How well do first-principles methods describe GdBO3 (C2/c)?

Volume: calculated: r2SCAN 11.32 Å³/atom; PBE+U 11.6 Å³/atom | measured: 11.34 Å³/atom (293 K, diffraction)
Net moment: calculated: r2SCAN 0 μB/atom; PBE+U 1.4 μB/atom | measured: 1.32 μB (saturation moment per atom, powder, 2 K, magnetisation saturated in 9 T)